{"compound": "tetragonal GaAl₄Sb₅", "space_group": "I-4m2", "method": "optB86b-vdW", "volume [Å³ per atom]": 29.7}
{"compound": "tetragonal Sr₂SeH₂", "space_group": "I4/mmm", "method": "DFT-LDA", "volume [Å³ per atom]": 18.8}
{"compound": "La4AuGa", "space_group": "P4/mmm", "method": "WC", "volume [Å³ per atom]": 28.2}
{"compound": "trigonal Ga₃PAsSb", "space_group": "P3m1", "method": "PET-MAD-S 1.6 (machine-learned potential)", "volume [Å³ per atom]": 23.9}
{"compound": "tetragonal NaCuHgSnSe₄", "space_group": "I-4", "method": "vdW-DF-C09", "volume [Å³ per atom]": 27.7}
{"compound": "rhombohedral LiGaTe₂", "space_group": "R-3m", "method": "DFT-LDA", "volume [Å³ per atom]": 23.1}
{"compound": "monoclinic Pb₄SnS₅", "space_group": "C2/m", "method": "DFT-LDA", "volume [Å³ per atom]": 24.2}
{"compound": "monoclinic Al₄AsSbBi₂", "space_group": "P2/m", "system": "at 1 GPa", "method": "r2SCAN meta-GGA", "volume [Å³ per atom]": 23.1}
{"compound": "rhombohedral Al₆BAs₇", "space_group": "R3m", "method": "PET-MAD-S 1.6 (machine-learned potential)", "volume [Å³ per atom]": 21.6}
{"compound": "monoclinic PdCu", "space_group": "C2/m", "method": "r2SCAN meta-GGA", "volume [Å³ per atom]": 13.3, "expt.": "PdCu (Pm-3m): volume 13.34 Å³/atom (diffraction)"}
{"compound": "rhombohedral Co₄P₄SeS₃", "space_group": "R3", "method": "PET-OMat-S+D3(BJ) (machine-learned potential)", "volume [Å³ per atom]": 13.1}
{"compound": "cubic CaCu₄In", "space_group": "F-43m", "method": "MACE-MPA-0 (machine-learned potential)", "volume [Å³ per atom]": 16.1}
{"compound": "orthorhombic MgHg₂Zn₂S₅", "space_group": "Imm2", "method": "r2SCAN meta-GGA", "volume [Å³ per atom]": 22.6}
{"compound": "orthorhombic HgSe", "space_group": "Pnma", "system": "under biaxial strain of -1.5% in the (100) plane", "method": "rVV10", "volume [Å³ per atom]": 28.6, "expt.": "unstrained HgSe (F-43m): volume 28.07 Å³/atom (diffraction)"}
{"compound": "AgIn2BiI6", "space_group": "R3", "method": "HSE06 hybrid DFT", "volume [Å³ per atom]": 42.4}
{"compound": "SnHfSi2O8", "space_group": "Cmmm", "method": "DFT-LDA", "volume [Å³ per atom]": 9.7}
{"compound": "trigonal Zr₂SSeTe₂", "space_group": "P3m1", "system": "under biaxial strain of -2% in the (0001) plane", "method": "rVV10", "volume [Å³ per atom]": 27.4}
{"compound": "tetragonal CaPtIn₅", "space_group": "P4/mmm", "method": "r2SCAN meta-GGA", "volume [Å³ per atom]": 23.7}
{"compound": "cubic TiRhAs", "space_group": "F-43m", "system": "ε_[111] = +2%, uniaxial", "method": "MACE-MPA-0 (machine-learned potential)", "volume [Å³ per atom]": 17.4, "expt.": "unstrained TiRhAs (Pnma): volume 14.88 Å³/atom (diffraction)"}
{"compound": "CaZn3SeTe3", "space_group": "R3m", "method": "DFT (PBEsol)", "volume [Å³ per atom]": 29.5}
{"compound": "TaNbCo6Al4", "space_group": "I4/mmm", "method": "DFT (PBEsol)", "volume [Å³ per atom]": 12.0}
{"compound": "rhombohedral Si₃Ge₇", "space_group": "R3m", "system": "under biaxial strain of +2% in the (0001) plane", "method": "PET-OMat-S (machine-learned potential)", "volume [Å³ per atom]": 23.5}
{"compound": "trigonal TaNb₃W₂C₃", "space_group": "P3m1", "method": "PET-MAD-S 1.6 (machine-learned potential)", "volume [Å³ per atom]": 13.5}
{"compound": "SrMg2H6", "space_group": "P4/mmm", "method": "DFT (PBEsol)", "volume [Å³ per atom]": 12.5}
{"compound": "face-centered cubic Pt", "system": "under biaxial strain of +2.25% in the (111) plane", "method": "r2SCAN meta-GGA", "volume [Å³ per atom]": 15.6, "expt.": "unstrained Pt (Fm-3m): volume 15.08 Å³/atom (diffraction)"}
{"compound": "cubic Cs₂CaGeCl₆", "space_group": "Fm-3m", "method": "HSE12", "volume [Å³ per atom]": 31.2}
{"compound": "cubic NbPtCu₄", "space_group": "F-43m", "system": "under biaxial strain of +1.6% in the (110) plane", "method": "DFT-LDA", "volume [Å³ per atom]": 12.7}
{"compound": "orthorhombic SrHfO₃", "space_group": "Cmcm", "method": "MACE-MPA-0 (machine-learned potential)", "volume [Å³ per atom]": 13.7}
{"compound": "orthorhombic BaSrPb₂O₆", "space_group": "Imm2", "method": "DFT (PBEsol)", "volume [Å³ per atom]": 15.2}
{"compound": "rhombohedral Mg₂Sc₃AlO₈", "space_group": "R-3m", "method": "OFR2", "volume [Å³ per atom]": 11.3}
{"compound": "tetragonal Ga₄N₃P", "space_group": "I-42m", "method": "r2SCAN meta-GGA", "volume [Å³ per atom]": 13.3}
{"compound": "Cd4HgS3Te2", "space_group": "R3m", "method": "DFT (PBEsol)", "volume [Å³ per atom]": 28.4}